Calculated properties

Compound, Symmetry, System, Method, Remark, Computed minimum direct band gap [eV], lab value
barium dihydride, Fm-3m, on the lattice of SrH2, SCAN, -, 1.235, -
LaHfNO2, Pmma, at 12 GPa, r2SCAN, -, 1.717, LaHfNO2 (Pnma) at ambient pressure: band gap = 3.35 eV
zinc tin trioxide, C2/m, +3% uniaxial strain along [001], HSE06@PBE, -, 2.405, "unstrained ZnSnO3 (R-3): optical gap = 3.7 eV (at an unstated temperature, by optical absorption)"
Sb4SSe5, -, nanosheet, PBEsol, -, 0.805, -
In6GaSbAs6, R3m, at 1.5 GPa, PBE0, -, 0.778, -
MgCl2, P42/mnm, -2% biaxial strain in the (001) plane, GW (G0W0 from LDA), -, 7.179, unstrained MgCl2 (R-3m): band gap = 9.2 eV
ilmenite lithium metaniobate, -, +1.2% biaxial strain in the (0001) plane, HSE06@PBE, -, 5.900, "unstrained LiNbO3 (R3c): smallest direct gap = 4.3 eV (single crystal, 298 K, direct transition)"
In3GaTeSe3, Pm, "-2.25% biaxial strain in the (001) plane, other dimensions held", PBE0@PBE, -, 1.913, -
Ge2Y2Te5, P-3m1, -0.5% uniaxial strain along [1-100], PBE0@PBE, -, 1.910, -
Cd2SeTe, P2, -, PBEsol, doubtful: the gap is so narrow that the bands may be crossed or inverted, 0.234, -
rocksalt magnesium selenide, Fm-3m, -, PW91, -, 2.435, "MgSe (zinc blende, F-43m): band gap = 4.05 eV (300 K)"
ZrSi3O8, P3, -, GLLB-SC, -, 8.897, -
HfZrO4, P-4m2, -, HSE06@PBE, -, 6.402, -
MgZn2SSe2, P3m1, -, PBE0, -, 3.456, -
tellurium, P3_121, -, r²SCAN+D4, -, 0.358, band gap = 0.34 eV (crystalline Te)
rutile titanium(IV) oxide, P4_2/mnm, +0.75% biaxial strain in the (001) plane, LDA, -, 1.780, "unstrained TiO2 (rutile, P42/mnm): smallest direct gap = 3.2 eV"